{"compound": "anti-CdCl2-type caesium oxide", "system": "(11-20) face, d_slab = 10.3 Å", "method": "HSE06@PBE", "calculated minimum direct energy gap [eV]": 2.128, "expt.": "bulk Cs2O (R-3m): smallest direct gap = 2.2 eV (powder, 4.2 K, optical absorption)"}
{"compound": "YScAl2O6", "space_group": "R3", "method": "DFT-LDA", "remark": "doubtful", "harmonic average of the effective mass of holes over crystal directions [mₑ]": 1.802}
{"compound": "face-centered cubic zirconium", "system": "(111) face, d_slab = 10.3 Å", "method": "DFT (PBE)", "specific surface energy [J/m2]": 1.52, "expt.": "Zr (α (hcp), P63/mmc): mean surface energy = 1.9 J/m²"}
{"compound": "AlMg", "space_group": "Fd-3m, no. 227", "method": "PET-MAD-S 1.6 (machine-learned potential)", "mean atomic volume [Å³ per atom]": 18.8}